Computed values

## aluminium antimonide, uniaxial strain ε = +1% along [110]
r2SCAN meta-GGA results
density: 4.158 g/cm³
mean distance to the nearest neighbour: 2.678 Å
shortest distance from Al to its first shell of neighbours: 2.678 Å
longest distance from Al to its first shell of neighbours: 2.686 Å
mean transverse strain: -0.246 %
experimental value: unstrained AlSb (F-43m): density 4.26 g/cm³ (300 K)

## c-boron monophosphide, uniaxial strain ε = +1% along [110]
r2SCAN meta-GGA results
density: 2.950 g/cm³
mean distance to the nearest neighbour: 1.965 Å
shortest distance from B to its first shell of neighbours: 1.965 Å
longest distance from B to its first shell of neighbours: 1.974 Å
mean transverse strain: -0.106 %
experimental value: unstrained BP (sphalerite, F-43m): density 2.89 g/cm³ (300 K, pycnometry)

## CoIr3Sb4Se4 (R3)
HSE06 hybrid DFT results
density: 10.29 g/cm³
mean distance to the nearest neighbour: 2.514 Å
lattice constant a: 8.687 Å
lattice constant c: 10.65 Å
mean distance from the Se site to its 4 nearest neighbours: 2.545 Å

## Nb4Si3GeTe4 (I-42m, tetragonal)
r²SCAN+D3(BJ) results
density: 6.849 g/cm³
mean distance to the nearest neighbour: 2.669 Å
lattice constant a: 5.012 Å
lattice constant c: 20.05 Å
mean distance from the Te site to its 4 nearest neighbours: 2.878 Å

## MgZn2Ge3 (Cmmm, orthorhombic)
DFT (PBEsol) results
density: 5.984 g/cm³
mean distance to the nearest neighbour: 2.793 Å
lattice constant a: 4.331 Å
lattice constant b: 12.29 Å
lattice constant c: 3.889 Å
mean distance from the Ge site to its 12 nearest neighbours: 2.906 Å

## LaAl2B2 (P-3m1, trigonal)
r2SCAN meta-GGA results
density: 4.312 g/cm³
mean distance to the nearest neighbour: 2.388 Å
lattice constant a: 3.782 Å
lattice constant c: 6.669 Å
mean distance from the B site to its 4 nearest neighbours: 2.265 Å

## BiP3 (R3, rhombohedral)
r2SCAN meta-GGA results
density: 5.132 g/cm³
mean distance to the nearest neighbour: 2.346 Å
lattice constant a: 8.661 Å
lattice constant c: 4.511 Å
mean distance from the Bi site to its 3 nearest neighbours: 2.744 Å

## HfTe (Pnma, orthorhombic)
r2SCAN meta-GGA results
density: 10.62 g/cm³
mean distance to the nearest neighbour: 2.879 Å
lattice constant a: 7.474 Å
lattice constant b: 3.724 Å
lattice constant c: 6.877 Å
mean distance from the Hf site to its 8 nearest neighbours: 3.003 Å

## ScCuIn (F-43m, cubic)
r2SCAN meta-GGA results
density: 6.084 g/cm³
mean distance to the nearest neighbour: 2.705 Å
lattice constant a: 6.247 Å
mean distance from the Cu site to its 8 nearest neighbours: 2.705 Å

## WRu3 (Pmm2, orthorhombic)
r2SCAN meta-GGA results
density: 14.36 g/cm³
mean distance to the nearest neighbour: 2.675 Å
lattice constant a: 2.759 Å
lattice constant b: 4.337 Å
lattice constant c: 4.708 Å
shortest distance from W to another atom: 2.684 Å

## magnesium gallium selenide (P-42m, tetragonal)
r2SCAN meta-GGA results
density: 4.488 g/cm³
mean distance to the nearest neighbour: 2.451 Å
lattice constant a: 5.485 Å
lattice constant c: 5.900 Å
mean distance from the Ga site to its 4 nearest neighbours: 2.432 Å

## TaMoCo2 (Cmmm)
DFT (PBEsol) results
density: 12.56 g/cm³
mean distance to the nearest neighbour: 2.624 Å
lattice constant a: 5.348 Å
lattice constant b: 7.248 Å
lattice constant c: 2.693 Å
mean distance from the Co site to its 12 nearest neighbours: 2.644 Å

## Cd3Ge3S2Se2Te2 (Cm, monoclinic)
DFT (PBEsol) results
density: 6.309 g/cm³
mean distance to the nearest neighbour: 2.685 Å
lattice constant a: 20.71 Å
lattice constant b: 4.002 Å
lattice constant c: 6.946 Å
β of the conventional cell: 109.3 °

## Ba3SrAsSbBr2 (Pm, monoclinic)
r2SCAN meta-GGA results
density: 4.494 g/cm³
mean distance to the nearest neighbour: 3.288 Å
lattice constant a: 8.234 Å
lattice constant b: 4.851 Å
lattice constant c: 8.398 Å
β of the conventional cell: 109.4 °

## NbPtSi2 (P4/nmm, tetragonal)
r2SCAN meta-GGA results
density: 9.337 g/cm³
mean distance to the nearest neighbour: 2.575 Å
lattice constant a: 3.706 Å
lattice constant c: 8.911 Å
mean distance from the Pt site to its 8 nearest neighbours: 2.559 Å

## ordered In0.8Al0.2N (R3m, rhombohedral)
r2SCAN meta-GGA results
density: 6.352 g/cm³
mean distance to the nearest neighbour: 2.074 Å
lattice constant a: 3.442 Å
lattice constant c: 42.52 Å
mean distance from the N site to its 4 nearest neighbours: 2.116 Å

## ReRh2 (Cmcm, orthorhombic)
r2SCAN meta-GGA results
density: 15.64 g/cm³
mean distance to the nearest neighbour: 2.662 Å
lattice constant a: 2.703 Å
lattice constant b: 14.19 Å
lattice constant c: 4.341 Å
mean distance from the Re site to its 12 nearest neighbours: 2.696 Å

## PtTeO4 (I-4)
r2SCAN meta-GGA results
density: 7.172 g/cm³
mean distance to the nearest neighbour: 1.891 Å
lattice constant a: 6.434 Å
lattice constant c: 4.326 Å
mean distance from the Te site to its 4 nearest neighbours: 1.871 Å

## ordered MgSe0.625S0.375 (I4/mmm, tetragonal)
DFT (PBEsol) results
density: 3.715 g/cm³
mean distance to the nearest neighbour: 2.661 Å
lattice constant a: 7.569 Å
lattice constant c: 10.70 Å
mean distance from S to its 6 nearest neighbours: 2.664 Å
mean distance from Se to its 6 nearest neighbours: 2.683 Å

## O3-sodium cobalt oxide
DFT (PBEsol) results
density: 5.099 g/cm³
mean distance to the nearest neighbour: 2.023 Å
lattice constant a: 2.891 Å
lattice constant c: 15.38 Å
mean distance from the Co site to its 6 nearest neighbours: 1.925 Å
experimental value: a = 2.88, c = 15.58 Å (rhombohedral, ABCABC oxygen packing, powder)

## Ge4S2Se5Te (P3m1, trigonal)
r²SCAN+D3(BJ) results
density: 5.364 g/cm³
mean distance to the nearest neighbour: 2.538 Å
lattice constant a: 3.554 Å
lattice constant c: 24.82 Å
mean distance from the Ge site to its 6 nearest neighbours: 2.560 Å

## RbCsTl2BrCl3 (Pm)
r2SCAN meta-GGA results
density: 4.493 g/cm³
mean distance to the nearest neighbour: 3.276 Å
lattice constant a: 8.169 Å
lattice constant b: 4.747 Å
lattice constant c: 8.216 Å
β of the conventional cell: 109.3 °

## MgLa2SiO6 (R-3)
r2SCAN meta-GGA results
density: 6.399 g/cm³
mean distance to the nearest neighbour: 1.961 Å
lattice constant a: 5.399 Å
lattice constant c: 13.14 Å
mean distance from the La site to its 3 nearest neighbours: 2.504 Å

## BaAl2Ge2 (I4/mmm, tetragonal)
DFT (PBEsol) results
density: 4.958 g/cm³
mean distance to the nearest neighbour: 2.761 Å
lattice constant a: 4.229 Å
lattice constant c: 12.61 Å
mean distance from the Al site to its 4 nearest neighbours: 2.598 Å
experimental value: a = 4.185, c = 13.453 Å (diffraction)